Computed values

[GGA-PBE] GeSi2N4 in Cc, C substitutional on N (CN) (site 2 of 4), 6.25% C-doped: lattice constant a = 6.597 Å, lattice constant b = 9.480 Å, lattice constant c = 5.686 Å, mean distance from the doped site to its 3 nearest neighbours = 1.859 Å, change in volume per atom = 1.129 %
[DFT-LDA] zinc-blende InSb in F-43m: volume = 33.2 Å³/atom; vs observed: volume 33.85 Å³/atom (diffraction)
[GGA-PBEsol] InCu3O2 in R-3m: lattice constant a = 5.703 Å, lattice constant c = 9.742 Å, density = 6.127 g/cm³, mean distance to the nearest neighbour = 1.936 Å, shortest distance between two atoms = 1.836 Å
[PBEsol+D3] ordered In0.5Ga0.5Sb in P3m1, (11-20) surface plane, slab thickness = 9.1 Å: electron affinity = 3.90 eV
[SCAN] Al2GaAs3 in P3m1, (11-20) surface plane, slab thickness = 6.0 Å (remark: doubtful: it includes the strain energy of another functional's geometry): surface energy = 0.88 J/m2
[PBEsol+D3(BJ)] rh-In2O3, (0001) surface plane, slab thickness = 9.8 Å (remark: doubtful: it includes the strain energy of another functional's geometry): surface energy = 1.59 J/m2
[GGA-PBEsol] ordered InP0.4As0.2Sb0.4 in Cm, neutral P vacancy defect (VP) (site 2 of 2), 30-atom simulation cell, with respect to the elemental phases (remark: doubtful): defect formation energy = 2.19 eV
[HSE06 hybrid DFT] ScCu3In2O6 in C2/m, (010) surface plane, slab thickness = 9.8 Å: calculated smallest direct gap = 1.781 eV
[r²SCAN+rVV10] WSnTe4 in Imma: calculated band gap = 0.00 eV
[DFT-LDA] TiO2 in Pnma, (010) surface plane, slab thickness = 3.7 Å: surface energy = 0.51 J/m2; vs observed: TiO2 (rutile, P42/mnm): mean surface energy 2.2 J/m² (calorimetry)
[PBE+D3(BJ)] ordered ZrSnS2.5Se1.5 in Pm, freestanding sheet, number of layers: 1: energy of formation = -0.86 eV/atom
[r2SCAN meta-GGA] RhNiAs in P4/nmm, (100) surface, 7.1 Å film: work function = 4.82 eV
[PET-OMat-S (machine-learned potential)] TiMoN2 in P-3m1, (10-10) surface, 4.9 Å film: surface energy = 1.51 J/m2
[PBE+D3(BJ)] zinc-blende InP, (110) surface plane, slab thickness = 6.3 Å: ionization energy = 5.24 eV; vs observed: ionisation energy 5.69 eV (zincblende, (110) face, 300 K, photoemission)
[r2SCAN meta-GGA] Hf3TiC2N2 in R3m, neutral Hf vacancy (site 1 of 3), 32-atom cell, from the pure elements: defect formation energy = 5.68 eV
[r²SCAN+D3(BJ)] NbMoSe3Te in P3m1, neutral Se vacancy (site 2 of 3), 24-atom cell: density of states within about 0.4 eV of the Fermi level = 0.253 states/eV per atom